crystal & symmetry & case & measured & theory & remark & highest phonon wavenumber at q = 0 (without LO–TO splitting) [cm-1] \\
\hline
CuPt-ordered In0.5Ga0.5Sb & R3m & - & - & PET-OMat-S (machine-learned potential) & without LO-TO splitting & 193 \\
As3Ga5PSb & R3m & - & - & SevenNet-l3i5 (machine-learned potential) & without LO-TO splitting & 320 \\
Bi4GeSnTe8 & C2/m & - & - & MACE-MPA-0 (machine-learned potential) & without LO-TO splitting & 131 \\
alpha-Zr & P63/mmc & - & - & LDA & without LO-TO splitting & 172 \\
AlInN6Sc4 & C2/m & -2% uniaxial strain along [001] & - & r2SCAN & without LO-TO splitting & 711 \\
ordered Sn0.125Si0.875 & P-43m & +1% biaxial strain in the (001) plane, other dimensions held & - & AM05 & without LO-TO splitting & 468 \\
CNZr2 & P4/mmm & on the lattice of Nb2CN & - & PET-OMAD-S (machine-learned potential) & without LO-TO splitting & 669 \\
AsB2GaSb2 & Imm2 & - & - & PBEsol & without LO-TO splitting & 619 \\
Na2HgO2 & I4/mmm & +3.6% shear strain between [100] and [001] & - & PET-OMat-S (machine-learned potential) & without LO-TO splitting & 611 \\
wurtzite GaAs & P63mc & -1.5% biaxial strain in the (0001) plane & GaAs (P63mc): highest zone-centre phonon = 267 cm⁻¹ (nanostructure, Raman scattering at room temperature) & PBEsol+D3 & without LO-TO splitting & 282 \\
N2SiZn & P3m1 & - & - & MACE-MPA-0 (machine-learned potential) & without LO-TO splitting & 963 \\
ordered PbSe0.5Te0.5 & P3m1 & - & - & SevenNet-0 (machine-learned potential) & without LO-TO splitting & 100 \\
BaSrHfTiO6 & Pmm2 & - & - & PBE & without LO-TO splitting & 762 \\
Al2NbC3 & Immm & - & - & PET-OMAD-S (machine-learned potential) & without LO-TO splitting & 697 \\
Ni2NF & P-4m2 & - & - & LDA & doubtful; without LO-TO splitting & 849 \\
TaAs & P-6m2 & - & TaAs (non-centrosymmetric body-centred tetragonal, I41md): highest zone-centre phonon = 260.9 cm⁻¹ (single crystal, 300 K, polarized Raman scattering) & PBE & without LO-TO splitting & 241 \\
InAlPAs & Pmm2 & at 2 GPa & - & PBE & without LO-TO splitting & 402 \\
GaO4Ta & P3121 & - & - & MACE-MPA-0 (machine-learned potential) & without LO-TO splitting & 894 \\
LaYAl2O6 & P4/mmm & - & - & SevenNet-0 (machine-learned potential) & without LO-TO splitting & 784 \\
AsClGa2 & Pmn21 & -1% biaxial strain in the (001) plane & - & PBEsol & without LO-TO splitting & 292 \\
Sn2Ge2SSe3 & Pm & - & - & LDA & without LO-TO splitting & 241 \\
BaSc2NbO6 & R32 & - & - & MACE-MPA-0 (machine-learned potential) & without LO-TO splitting & 735 \\
zincblende OZn & - & +5.4% shear strain between [001] and [110] & unstrained OZn (P63mc): highest zone-centre phonon = 551.7 cm⁻¹ (single crystal, 10 K, inelastic neutron scattering) & LDA & without LO-TO splitting & 407 \\
wurtzite GaN & P63mc & - & highest zone-centre phonon = 692 cm⁻¹ (300 K, inelastic x-ray scattering) & PBE & without LO-TO splitting & 653 \\
vacancy-ordered double perovskite Cl6Rb2Sn & - & +3% uniaxial strain along [110] & Cl6Rb2Sn (Fm-3m): highest zone-centre phonon = 318 cm⁻¹ (at room temperature, by Raman spectroscopy, on small crystals) & PBEsol & without LO-TO splitting & 303 \\
C15 Mo2Zr & - & +1.6% biaxial strain in the (001) plane & - & PET-OMat-S (machine-learned potential) & without LO-TO splitting & 313 \\
ordered Hg0.5Zn0.5S & P3m1 & - & - & SevenNet-0 (machine-learned potential) & without LO-TO splitting & 290 \\
ordered Ta0.5Nb0.5C & P-6 & on the lattice of TaNbN2 & - & PBEsol & without LO-TO splitting & 842 \\
cubic SrTiO3 & Pm-3m & -1% uniaxial strain along [001] & unstrained SrTiO3 (cubic perovskite, Pm-3m): highest zone-centre phonon = 546 cm⁻¹ (earlier experimental reports) & rigid-ion Morse (force field) & without LO-TO splitting & 703 \\
NaCl-type SSr & - & +3% uniaxial strain along [001], other dimensions held & unstrained SSr (NaCl type, Fm-3m): zone-centre TO phonon = 194 cm⁻¹ & PET-MAD-S 1.6 (machine-learned potential) & without LO-TO splitting & 191 \\
β-Ge3N4 & P63/m & - & Ge3N4 (Fd-3m): highest zone-centre phonon = 854 cm⁻¹ (polycrystal, Raman) & PBEsol & without LO-TO splitting & 890 \\
rocksalt ClRb & Fm-3m & - & ClRb (Fm-3m): highest zone-centre phonon = 118 cm⁻¹ (film, far-infrared transmission) & LDA & without LO-TO splitting & 132 \\